First-principles data

compound & symmetry & method & spin contribution to the Cr magnetic moment [μB] & experiment \\
\hline
1T-CrTe2 & P-3m1 & DFT (PBEsol) & 2.57 & - \\
uvarovite (Ca3Cr2Si3O12) & - & revPBE & 2.43 & - \\
PdCrO2 delafossite & - & rVV10 & 2.21 & ordered moment 2.2 μB (for Cr, at 2 K, by neutron diffraction, on a single crystal) \\
Cr2GeC MAX phase & - & rVV10 & 0.72 & - \\